First-principles data

NiSi2 in Fm-3m, -3% uniaxial strain along [001], other dimensions held by DFT (PBEsol) → lowest zone-centre optic mode frequency (negative when imaginary) 326.6 cm-1
wurtzite SiC, uniaxial ε_[11̄00] = +2.4%, ε⊥ = 0 by DFT (PBEsol) → lowest zone-centre optic mode frequency (negative when imaginary) 252.0 cm-1, average electronic part of the relative permittivity 7.222; vs experimental value: unstrained SiC (P63mc): electronic permittivity 6.51 (in the basal plane, long-wavelength limit of Cauchy fit to measured indices)
Si2SnGeO8 in Cmm2 by MACE-MPA-0 (machine-learned potential) → lowest zone-centre optic mode frequency (negative when imaginary) 177.2 cm-1
ordered Ge₀.₂₅Si₀.₇₅ in #42, ε_[001] = -1.5%, uniaxial by DFT (PBE) → lowest zone-centre optic mode frequency (negative when imaginary) 123.5 cm-1